{"formula": "danburite (CaSi₂B₂O₈)", "xc": "r²SCAN0", "lattice constant a [Å]": 8.003, "lattice constant b [Å]": 7.698, "c lattice constant [Å]": 8.730, "experimental value": "a = 8.038, b = 7.73, c = 8.752 Å (diffraction, on the paper's own axes)"}
{"formula": "Cu12Sb4S13", "sg": "I-43m", "xc": "r²SCANh", "lattice constant a [Å]": 10.324, "experimental value": "a = 10.327 Å (tetrahedrite, 298 K, X-ray diffraction)"}
{"formula": "Heusler Ni₂HfAl", "xc": "vdW-DF3-opt2", "lattice constant a [Å]": 6.050, "experimental value": "a = 6.08 Å"}
{"formula": "Ni3(BO3)2", "sg": "Pnnm", "xc": "BLYP", "lattice constant a [Å]": 4.517, "lattice constant b [Å]": 5.565, "c lattice constant [Å]": 8.446, "experimental value": "a = 4.459, b = 5.396, c = 8.297 Å (diffraction, on the paper's own axes)"}
{"formula": "α-CsCl", "sg": "Pm-3m", "xc": "vdW-DF-cx", "lattice constant a [Å]": 4.080, "experimental value": "a = 4.118 Å (CsCl type)"}
{"formula": "Ba₂BiInS₅", "sg": "Cmc2₁", "xc": "revTPSS", "lattice constant a [Å]": 4.191, "lattice constant b [Å]": 18.386, "c lattice constant [Å]": 12.798, "experimental value": "a = 4.253, b = 18.252, c = 12.685 Å (293 K, diffraction, on the paper's own axes)"}
{"formula": "B32 lithium aluminide", "xc": "r²SCANh", "lattice constant a [Å]": 6.332, "experimental value": "a = 6.37 Å (δ, cubic)"}
{"formula": "wurtzite cadmium selenide", "xc": "revPBE", "lattice constant a [Å]": 4.429, "c lattice constant [Å]": 7.226, "experimental value": "a = 4.3, c = 7.007 Å (wurtzite)"}
{"formula": "lithium orthoborate", "sg": "P2₁/c", "xc": "PBEsol", "lattice constant a [Å]": 3.243, "lattice constant b [Å]": 9.157, "c lattice constant [Å]": 8.281, "unit cell parameter beta [°]": 100.97}
{"formula": "demicheleite-(I) (bismuth sulfide iodide)", "xc": "OFR2", "lattice constant a [Å]": 8.560, "lattice constant b [Å]": 4.140, "c lattice constant [Å]": 10.429, "experimental value": "a = 8.46, b = 4.14, c = 10.15 Å (diffraction, on the paper's own axes)"}
{"formula": "B2 cesium iodide", "xc": "PBEsol", "lattice constant a [Å]": 4.507, "experimental value": "a = 4.567 Å (CsCl type, powder, 300 K, X-ray diffraction)"}
{"formula": "antifluorite diberyllium boride", "xc": "HSE06", "lattice constant a [Å]": 4.560, "experimental value": "a = 4.67 Å (cubic)"}
{"formula": "CdCl2-type cobalt dichloride", "sg": "R-3m", "xc": "r²SCAN+D3", "remark": "D3 may have made this false", "lattice constant a [Å]": 3.529, "c lattice constant [Å]": 17.187, "experimental value": "a = 3.544 Å (CdCl2 type)"}
{"formula": "ferroelectric lithium tantalate", "sg": "R3c", "xc": "AM05", "lattice constant a [Å]": 5.155, "c lattice constant [Å]": 13.798, "experimental value": "a = 5.151, c = 13.773 Å (single crystal, 298 K, near-stoichiometric composition)"}
{"formula": "delta-erbium sesquisulfide", "xc": "revPBE", "lattice constant a [Å]": 10.181, "lattice constant b [Å]": 4.028, "c lattice constant [Å]": 17.705, "unit cell parameter beta [°]": 98.60}
{"formula": "α-nickel monosulfide", "xc": "PBE+U", "lattice constant a [Å]": 3.534, "c lattice constant [Å]": 5.631, "experimental value": "a = 9.62 Å (β, hexagonal)"}
{"formula": "Sr2Bi2O5", "sg": "Pnma", "xc": "r²SCAN0", "lattice constant a [Å]": 14.364, "lattice constant b [Å]": 6.149, "c lattice constant [Å]": 7.632, "experimental value": "a = 14.307 Å (powder XRD, on the paper's own axes)"}
{"formula": "melilite-type dicalcium magnesium disilicate", "xc": "BEEF-vdW", "lattice constant a [Å]": 7.919, "c lattice constant [Å]": 5.072, "experimental value": "a = 7.84, c = 5.01 Å (åkermanite)"}
{"formula": "rhombohedral Sb", "sg": "R-3m", "xc": "r2SCAN", "lattice constant a [Å]": 4.340, "c lattice constant [Å]": 11.615, "experimental value": "a = 4.308, c = 11.274 Å (299 K, diffraction)"}
{"formula": "chalcopyrite copper indium diselenide", "sg": "I-42d", "xc": "vdW-DF2", "lattice constant a [Å]": 6.056, "c lattice constant [Å]": 12.202, "experimental value": "a = 5.789, c = 11.612 Å (chalcopyrite, 298 K)"}
{"formula": "rock salt lithium chloride", "xc": "B3LYP", "lattice constant a [Å]": 5.177, "experimental value": "a = 5.14 Å (298 K)"}
{"formula": "Ca₂AlTaO₆", "sg": "P2₁/c", "xc": "revPBE+D3", "lattice constant a [Å]": 5.366, "lattice constant b [Å]": 5.436, "c lattice constant [Å]": 9.313, "unit cell parameter beta [°]": 125.05}
{"formula": "A15 vanadium-gallium", "xc": "B3LYP", "lattice constant a [Å]": 4.921, "experimental value": "a = 4.818 Å"}
{"formula": "L10 NbIr", "xc": "revPBE", "lattice constant a [Å]": 2.882, "c lattice constant [Å]": 3.903, "experimental value": "a = 2.85, c = 3.861 Å (diffraction)"}